[RPBE] ordered Zr0.5Hf0.5Si (Pmmm, #47), in the unit cell of ZrTiSi2 (remark: doubtful): DOS within ~0.2 eV of EF = 0.391 states/eV per atom
[GGA-PBE] Co5PtZrGe6 (Cmm2, #35): DOS within ~0.4 eV of EF = 0.677 states/eV per atom
[LDA] Ru3Pt2 (I4/mmm, #139): DOS within ~0.2 eV of EF = 1.142 states/eV per atom
[GGA-PBEsol] ZrSi2O6 (C222, #21), external pressure of 6 GPa: electron band mass = 0.59 mₑ
[GGA-PBEsol] Sn3S2Se (I4/mmm, #139), in the unit cell of Pb3S2Se (remark: without LO-TO splitting): ω_max(Γ) = 155 1/cm
[LDA] ordered HgS0.8Te0.2 (I-4m2, #119), ε_biax = +3% in the (100) plane, all other strains zero: E_strained − E_unstrained = 18.50 meV/atom, avg. in-plane stress (+ = tension) = 3.516 GPa
[LDA] InGaO3 (R-3), at 16 GPa: orientationally averaged effective hole mass (harmonic average) = 2.288 mₑ
[GGA-PBEsol] Sb2GaP3 (P3m1, #156), in the unit cell of In2GaP3: DOS within ~0.2 eV of EF = 0.484 states/eV per atom
[GW (G₀W₀@PBE)] tausonite (TiSrO3), starting symmetry: Pmmm: calculated direct band gap = 3.664 eV; vs observed: smallest direct gap 3.75 eV (cubic perovskite, Γ-Γ)
[LDA] Bi2Sn2Ni3 (C2/m, #12) (remark: doubtful: the k-mesh, or the interpolation on it, may be too coarse): DOS within ~0.2 eV of EF = 0.447 states/eV per atom
[GGA-PBEsol] PtRu3 (P-6m2, #187), (0001) in-plane biaxial strain of -1.5%: (0001) out-of-plane strain = 1.125 %
[GGA-PBEsol] NiCoMn (I4mm, #107) (remark: doubtful): calculated bandgap energy = 0.00 eV
[rev-vdW-DF2] ordered Mg0.5Cd0.5CuO2 (P4mm, #99): DOS within ~0.2 eV of EF = 0.287 states/eV per atom
[RPBE] fcc Au: average volume per atom = 18.8 Å³ per atom; vs observed: volume 16.88 Å³/atom (293 K, diffraction)
[r²SCAN] cubic BaZrO3 (Pm-3m), +2.25% uniaxial strain along [001] (remark: doubtful): orientationally averaged effective hole mass (harmonic average) = 1.309 mₑ
[rSCAN] AuLi3 (P4/mmm) (remark: doubtful: it includes the strain energy of another functional's geometry): E_f = 0.01 eV/atom
[GGA-PBE] Ti5HfN6 (P-6m2, #187): average volume per atom = 10.1 Å³ per atom
[PBE0] H2CoO2 (C2/m, #12): magnetic moment = 0.00 μB/atom
[MACE-MPA-0+D3(BJ) (machine-learned potential)] Sr2HfTiO6 (I4/m): frequency of the lowest Γ-point optical mode (negative values denote imaginary frequencies) = -37.14 1/cm
[SevenNet-0 (machine-learned potential)] ordered Ba0.5Sr0.5TiO3 (Imm2, #44): average volume per atom = 13.0 Å³ per atom
[r2SCAN+D3(BJ)] ordered AlSe0.75S0.25 (P3m1, #156): electron band mass = 0.49 mₑ
[rVV10] WS3 (P-42_1m, #113) (remark: doubtful: it includes the strain energy of another functional's geometry): E_f = -0.34 eV/atom
[GGA-PBE] Sn2Sr (P4_332, #212): ρ = 5.068 g/cm^3, mean nearest-neighbour distance = 3.092 Å, a-axis lattice constant = 7.524 Å, mean distance between the tin site and the 3 closest atoms = 2.875 Å
[PET-OMat-S (machine-learned potential)] Cs2PbZnBr6 (Pmm2) (remark: without LO-TO splitting): ω_max(Γ) = 231 1/cm
[PW91] ordered Mg0.375Zn0.625S0.875Se0.125 (P3m1, #156), (11-20) in-plane biaxial strain of -1%: calculated direct band gap = 1.779 eV
[GGA-PBE] BiMn2VO7 (Cm), -2% biaxial strain in the (001) plane: calculated bandgap energy = 0.75 eV
[GGA-PBEsol] SnSe2, two-dimensional (2D) nanosheet, biaxially strained in plane by +1.5%: mean nearest-neighbour distance = 2.722 Å, thickness d from the bottommost to the topmost atom = 3.135 Å, shortest bond length from Sn to its first coordination sphere = 2.722 Å, maximum first-shell bond length around tin = 2.722 Å
[PBE+D2] AlCo2Ti (P4/mmm, #123): DOS within ~0.2 eV of EF = 0.547 states/eV per atom, Fermi-surface average of vF = 2.971 10⁵ m/s, degree of spin polarisation around EF = 35.73 %, largest single-site spin moment (m_max) = 0.519 μ_B; vs observed: AlCo2Ti (Fm-3m): ordered moment 0.35 μB (for Co)
[GGA-PBEsol] Ti2SnPb3O9 (P4/mmm, #123): calculated bandgap energy = 1.72 eV
[GGA-PBE] CrCl2 (Pnn2, #34) (remark: doubtful): orientationally averaged effective hole mass (harmonic average) = 6.830 mₑ
[LDA] TiTaN2 (P4/mmm, #123), (001) in-plane biaxial strain of +0.8%: a-axis lattice constant = 3.052 Å, lattice constant c = 4.258 Å, ρ = 10.75 g/cm^3, mean nearest-neighbour distance = 2.129 Å, shortest bond length from N to its first coordination sphere = 2.129 Å, maximum first-shell bond length around nitrogen = 2.158 Å
[SevenNet-l3i5 (machine-learned potential)] Ni3Co3FeMn (P4mm, #99), (001) in-plane biaxial strain of +0.75%: average volume per atom = 11.0 Å³ per atom